DFT results

compound & space group & case & method & result & observed \\
\hline
orthorhombic BaSn & Cmcm & - & GGA-PBE & lattice parameter a 5.375 Å; unit cell dimension b 12.75 Å; length of lattice vector c 4.732 Å; mass density 5.242 g/cm^3; mean nearest-neighbor separation 3.340 Å; separation of the closest pair of atoms 3.012 Å & a = 5.31, b = 12.485, c = 4.65 Å (diffraction, on the paper's own axes) \\
trigonal C$_{2}$PbSi & P3m1 & nitrogen-for-carbon substitution (next to 1 Si), 6.25% N & GGA-PBE & lattice parameter a 3.407 Å; length of lattice vector c 11.47 Å; mean dopant–nearest-neighbour distance 1.754 Å; volume change per atom 0.018 % & - \\
InGa3Se4 & P3m1 & Zn substituting for In, 1 in 4 & PBE+D3(BJ) & lattice parameter a 3.841 Å; length of lattice vector c 15.82 Å; average distance from the impurity site to the 4 nearest atoms 2.449 Å; volume change per atom -1.907 % & - \\
Sb2Se2Te & - & sheet & GGA-PBE & lattice parameter a 4.145 Å; mean nearest-neighbor separation 2.893 Å; geometric thickness (center to center of the outermost atoms) 7.160 Å; average distance from Sb to its 6 nearest neighbors 2.997 Å & - \\
tetragonal GeTeZr & P4/nmm & bromine-for-tellurium substitution, 1 in 8 & GGA-PBE & lattice parameter a 3.865 Å; length of lattice vector c 8.811 Å; average distance from the impurity site to the 9 nearest atoms 3.278 Å; volume change per atom -0.247 % & - \\
hexagonal pentatitanium trisilicide & - & gallium-for-silicon substitution, 1 in 12 & GGA-PBEsol & lattice parameter a 7.411 Å; length of lattice vector c 5.083 Å; average distance from the impurity site to the 11 nearest atoms 2.723 Å; volume change per atom 0.517 % & - \\
Zr2NbC2N & P-3m1 & Mo substituting for Nb, 1 in 4 & r²SCAN & lattice parameter a 3.253 Å; length of lattice vector c 7.876 Å; average distance from the impurity site to the 6 nearest atoms 2.272 Å; volume change per atom -0.710 % & - \\
rhombohedral AsGa$_{2}$P & R3m & - & GGA-PBEsol & lattice parameter a 3.922 Å; length of lattice vector c 38.45 Å & - \\
tetragonal AuCoPb$_{4}$ & I422 & - & DFT-LDA & lattice parameter a 6.892 Å; length of lattice vector c 5.617 Å; mass density 13.50 g/cm^3; mean nearest-neighbor separation 2.897 Å; separation of the closest pair of atoms 2.809 Å & - \\
tetragonal CoNiSi$_{4}$ & P4/mmm & arsenic-for-silicon substitution, under -1% of biaxial strain in the (001) plane, 25% As & GGA-PBEsol & lattice parameter a 3.733 Å; length of lattice vector c 5.672 Å; average distance from the impurity site to the 4 nearest atoms 2.373 Å; volume change per atom 4.791 % & - \\
Sn4S7Se & P3m1 & - & r2SCAN+D3(BJ) & lattice parameter a 3.680 Å; length of lattice vector c 23.92 Å & - \\
FeB-type lanthanum monosilicide & Pnma & aluminum-for-silicon substitution, 1 in 16 & GGA-PBEsol & lattice parameter a 8.358 Å; unit cell dimension b 3.980 Å; length of lattice vector c 6.002 Å; average distance from the impurity site to the 2 nearest atoms 2.554 Å; volume change per atom 0.786 % & - \\
monoclinic Be$_{2}$S$_{2}$Te$_{3}$Zn$_{3}$ & Cm & - & GGA-PBE & lattice parameter a 6.974 Å; unit cell dimension b 4.041 Å; length of lattice vector c 16.59 Å; mass density 4.742 g/cm^3; mean nearest-neighbor separation 2.354 Å; nearest-neighbor distance averaged over S atoms 2.077 Å & - \\
rock-salt silver(I) chloride & Fm-3m & sulfur-for-chlorine substitution, 6.25% S & GGA-PBE & lattice parameter a 5.623 Å; average distance from the impurity site to the 6 nearest atoms 2.548 Å; volume change per atom 0.905 % & - \\
M-yttrium tantalate & C2/c & - & GGA-PBE & lattice parameter a 7.029 Å; unit cell dimension b 11.07 Å; length of lattice vector c 5.095 Å; mass density 7.362 g/cm^3; mean nearest-neighbor separation 1.976 Å; cell angle beta (conventional cell) 130.6 degrees & b = 10.922 Å (powder X-ray diffraction, on the paper's own axes); YTaO4 (phase not stated): density = 7.5 g/cm³ (Nb-activated phosphor) \\
BaZnAsF & P4/nmm & - & GGA-PBEsol & lattice parameter a 4.196 Å; length of lattice vector c 9.399 Å; mass density 5.953 g/cm^3; mean nearest-neighbor separation 2.589 Å; separation of the closest pair of atoms 2.572 Å & a = 4.235, c = 9.543 Å (powder XRD) \\
24R-silicon carbide & - & boron-for-silicon substitution (site 4 of 8), 4.17% B & GGA-PBE & lattice parameter a 3.082 Å; length of lattice vector c 60.38 Å; average distance from the impurity site to the 4 nearest atoms 1.756 Å; volume change per atom -1.388 % & - \\
SiSn & R-3m & Ga substituting for Si, 1 in 14 & GGA-PBEsol & lattice parameter a 4.165 Å; length of lattice vector c 21.33 Å; average distance from the impurity site to the 4 nearest atoms 2.546 Å; volume change per atom 0.003 % & - \\
GaAlN2 & P1 & - & r²SCAN & lattice parameter a 3.146 Å; unit cell dimension b 5.095 Å; length of lattice vector c 8.314 Å & - \\
hexagonal cesium nickel trichloride & P6$_{3}$/mmc & - & r²SCAN & lattice parameter a 7.228 Å; length of lattice vector c 5.941 Å; mass density 3.681 g/cm^3; mean nearest-neighbor separation 2.652 Å; average distance from Cs to its 12 nearest neighbors 3.680 Å & a = 7.119, c = 5.909 Å (100 K, diffraction) \\
orthorhombic gallium niobate & Pmc2$_{1}$ & - & GGA-PBEsol & lattice parameter a 3.512 Å; unit cell dimension b 9.708 Å & - \\
trigonal La$_{3}$O$_{6}$Y & P3m1 & - & GGA-PBEsol & lattice parameter a 3.846 Å; length of lattice vector c 11.95 Å & - \\
tetragonal C$_{2}$TaV & P4/mmm & oxygen-for-carbon substitution (next to 4 Ta and 2 V), 1 in 16 & GGA-PBEsol & lattice parameter a 3.053 Å; length of lattice vector c 4.312 Å; average distance from the impurity site to the 6 nearest atoms 2.278 Å; volume change per atom 0.235 % & - \\
trigonal MoSSe & P-3m1 & under -3% of biaxial strain in the (0001) plane (on the ordered crystal's own axes) & PBE+D3(BJ) & lattice parameter a 3.115 Å; length of lattice vector c 12.57 Å & - \\
rhombohedral BiSbSeTe$_{2}$ & R3m & - & PBE+D3(BJ) & lattice parameter a 4.245 Å; length of lattice vector c 29.36 Å; mass density 7.230 g/cm^3; mean nearest-neighbor separation 2.981 Å; mean interlayer d-spacing 9.785 Å & - \\
TaMoS2Se2 & P-6m2 & - & PBE+D3(BJ) & lattice parameter a 3.289 Å; length of lattice vector c 12.28 Å & - \\
tetragonal Hf$_{4}$SiZn & I422 & - & GGA-PBE & lattice parameter a 6.628 Å; length of lattice vector c 5.262 Å; mass density 11.60 g/cm^3; mean nearest-neighbor separation 2.764 Å; separation of the closest pair of atoms 2.631 Å & - \\
SiO2 & P1 & Al substituting for Si (site 3 of 4), 1 in 16 & GGA-PBE & lattice parameter a 4.958 Å; unit cell dimension b 7.189 Å; length of lattice vector c 7.167 Å; average distance from the impurity site to the 4 nearest atoms 1.753 Å; volume change per atom 1.499 % & - \\
W2MoSi6 & C222 & - & r²SCAN & lattice parameter a 4.579 Å; unit cell dimension b 7.939 Å; length of lattice vector c 6.597 Å; mass density 8.753 g/cm^3; mean nearest-neighbor separation 2.558 Å; separation of the closest pair of atoms 2.551 Å & - \\
Li2TaNbO6 & Amm2 & W substituting for Ta, 1 in 4 & GGA-PBE & lattice parameter a 5.652 Å; unit cell dimension b 6.611 Å; length of lattice vector c 7.677 Å; average distance from the impurity site to the 5 nearest atoms 1.939 Å; volume change per atom -0.152 % & - \\
rhombohedral HfO$_{3}$Sn & R-3 & - & r2SCAN+rVV10 & lattice parameter a 5.365 Å; length of lattice vector c 20.28 Å; mass density 6.803 g/cm^3; mean nearest-neighbor separation 2.086 Å; mean interlayer d-spacing 6.761 Å & - \\
rhombohedral cesium germanium tribromide & - & - & GGA-PBEsol & lattice parameter a 7.757 Å; length of lattice vector c 9.625 Å & a = 7.905, c = 9.976 Å (powder X-ray diffraction) \\